Computed values

Within MS2, langasite-type Ca3Ga3TaSi2O14 is found to have a formation enthalpy of -2.71 eV per atom.

In experiments on Bi2O2(SeO3) (Aem2), the formation enthalpy is -959.49 kJ/mol, or -1.2431 eV/atom (298.15 K, solution reaction calorimetry). α-Bi2O2(SeO3) (Aem2) was studied in DFT (PBEsol), where its formation enthalpy equals -1.18 eV per atom.

When PdS2 (Pbca) is measured, the formation enthalpy is -81 kJ/mol, or -0.28 eV/atom (298 K, thermochemical tables). Within DFT (PBEsol), orthorhombic PdS2 is found to have a formation enthalpy of -0.33 eV per atom.

In the lab, Sb2O3 (Fd-3m) shows a formation enthalpy of -1.493 eV/atom (senarmontite, 298 K). Sb2O3 (Fd-3m) was studied in vdW-DF3-opt2, where its formation enthalpy equals -1.41 eV per atom.

Within HSEsol, brownmillerite Sr2Co2O5 (Ima2, orthorhombic) is found to have a formation enthalpy of -2.12 eV per atom.

When Ni3Al (Pm-3m) is measured, the formation enthalpy is -150.8 kJ/mol (298 K). L12 Ni3Al was studied in PET-OMATPES (a learned potential that was trained on r²SCAN), at its own relaxed structure and not DFT's, where its formation enthalpy equals -0.42 eV per atom.

Experiment gives GdAs (Fm-3m) a formation enthalpy of -74.4 kcal/mol (NaCl structure). GdAs (Fm-3m, cubic) was studied in B3LYP, where its formation enthalpy equals -1.72 eV per atom.

Hf5Sn3 (P6_3/mcm, hexagonal) was studied in LAK, where its formation enthalpy equals -0.30 eV per atom.

Within revPBE+D3, scheelite-type EuWO4 (remark: D3 may have made this false) is found to have a formation enthalpy of -2.58 eV per atom.

D019 Mn3Ge was studied in r²SCAN+D3, where its formation enthalpy equals -0.15 eV per atom.

Experiment gives Mo3Si (Pm-3n) a formation enthalpy of -125.2 kJ/mol (single crystal, 298 K). Within SCAN, A15 Mo3Si (Pm-3n) is found to have a formation enthalpy of -0.29 eV per atom.

spinel ZnCr2Se4 was studied in vdW-DF2, where its formation enthalpy equals -0.63 eV per atom.

YNi2B2C (I4/mmm, tetragonal) was studied in DFT (r2SCAN), where its formation enthalpy equals -0.56 eV per atom.

Experiment gives Co2TiSn (Fm-3m) a formation enthalpy of -154 kJ/mol (powder, 298 K, high-temperature direct synthesis calorimetry). Within hybrid DFT (HSE06), Heusler Co2TiSn is found to have a formation enthalpy of -0.43 eV per atom.

Experimentally, CuCl2 (C2/m) has a formation enthalpy of -224 kJ/mol (298 K). tolbachite (CuCl2) (C2/m) was studied in vdW-DF-cx, where its formation enthalpy equals -0.63 eV per atom.

As measured, BiSBr (Pnma) has a formation enthalpy of -168 kJ/mol (give or take 0.02, at 298 K, from decomposition pressures). demicheleite-(Br) (BiSBr) (Pnma, orthorhombic) was studied in DFT (PBE) (remark: it relaxed far from the starting structure), where its formation enthalpy equals -0.55 eV per atom.

NdTe2 (P4/nmm, tetragonal) was studied in BLYP, where its formation enthalpy equals -1.21 eV per atom.

half-Heusler TiCoSn was studied in DFT (PBE), where its formation enthalpy equals -0.32 eV per atom.

As measured, CaMgSi2O6 (C2/c) has a formation enthalpy of -3200.6 kJ/mol, or -3.3172 eV/atom (diopside, 298 K). Within DFT (PBE), diopside (CaMgSi2O6) is found to have a formation enthalpy of -2.91 eV per atom.

RbBa2P5O15 (Pc, monoclinic) was studied in BEEF-vdW, where its formation enthalpy equals -2.48 eV per atom.

GdAg2 (I4/mmm, tetragonal) was studied in rev-vdW-DF2, where its formation enthalpy equals -0.31 eV per atom.

Within r²SCAN+rVV10, corrected for spin-orbit coupling, ZrIr (Pm-3m, cubic) is found to have a formation enthalpy of -0.81 eV per atom.

Measurements on Pb2O3 (P21/c) find a formation enthalpy of -491.7 kJ/mol (298 K). Within optB86b-vdW, Pb2O3 (P21/c) is found to have a formation enthalpy of -1.08 eV per atom.

When CoO (Fm-3m) is measured, the formation enthalpy is -237.9 kJ/mol. rock-salt CoO (Fm-3m) was studied in r²SCAN+U, where its formation enthalpy equals -1.23 eV per atom.